Simulation summary

Task: estimate the PET-MAD-S 1.6 (machine-learned potential) result for orthorhombic WRuO4 (space group Cmmm) (-2% biaxial strain in the (010) plane).
Answer: energy relative to the unstrained cell 16.68 meV/atom and mean in-plane stress, positive in tension -13.03 GPa

Task: estimate the DFT-PBEsol result for orthorhombic Na3BiO4 (space group Cmmm) (-2.4% biaxial strain in the (001) plane) (remark: doubtful).
Answer: theoretical smallest direct gap 0.997 eV
Measurements on unstrained Na3BiO4 (monoclinic, P2/c) find a band gap of 2.61 eV (powder).

Q: What does MACE-MPA-0 (machine-learned potential) give for orthorhombic ordered HgS0.5Se0.5 (space group Amm2) (remark: doubtful: it includes the strain energy of another functional's geometry)?
A: The energy of formation is 0.06 eV per atom.

Task: estimate the DFT (LDA) result for trigonal ordered TiS1.5Te0.5 (space group P3m1) (on the lattice of Mo2S3Te).
Answer: largest spin moment on one atom 0.018 μB

Task: estimate the EAM (force field) result for NiAl2 (space group P21/m).
Answer: volume 13.3 Å³ per atom

Task: estimate the GW (G0W0 from PBE) result for hexagonal ordered Na0.5Li0.5S (space group P63/mmc) (+3% biaxial strain in the (0001) plane).
Answer: theoretical band gap 2.77 eV

Q: What does MACE-MPA-0 (machine-learned potential) give for hcp nickel (space group P63/mmc)?
A: The elastic constant C44 is 68.85 GPa, the Poisson's ratio (Hill average) is 0.319, the longitudinal speed of sound in a polycrystal is 5.937 km/s, the transverse speed of sound in a polycrystal is 3.059 km/s and the elastic Debye temperature is 460.0 K.
Measurements on Ni (Fm-3m) find a longitudinal speed of sound of 5480 m/s and a transverse speed of sound of 3.13 km/s. Measurements on Ni (phase not stated) find a Poisson's ratio of 0.31 (polycrystal, 298 K, wrought, value given for metal and its alloys) and a Debye temperature of 450 K (low temperature limit).

Task: estimate the r²SCAN+D3(BJ) result for trigonal selenium (Se) (space group P3121) (-2.4% biaxial strain in the (0001) plane, other dimensions held) (remark: doubtful: it relaxed to a cell whose proportions differ from the given one's by over 8%).
Answer: energy relative to the unstrained cell 3.741 meV/atom and mean in-plane stress, positive in tension -0.841 GPa

Task: estimate the SevenNet-l3i5+D3(BJ) (machine-learned potential) result for monoclinic HfO2 (space group P21/c).
Answer: volume 11.5 Å³ per atom
Measurements on it find a volume of 11.53 Å³/atom (diffraction).

Task: estimate the DFT-HSE06 result for SiSnGe2O8 (space group Cmmm).
Answer: theoretical smallest direct gap 3.731 eV

Task: estimate the DFT-PBEsol result for a 2D sheet of ordered CdS0.5Se0.5 (remark: doubtful).
Answer: ionization potential 4.91 eV

Task: estimate the optB86b-vdW result for trigonal VSn2S4Se2 (space group P3m1).
Answer: density of states within about 0.2 eV of the Fermi level 0.306 states/eV per atom, spin polarisation near the Fermi level 80.07 % and largest spin moment on one atom 1.186 μB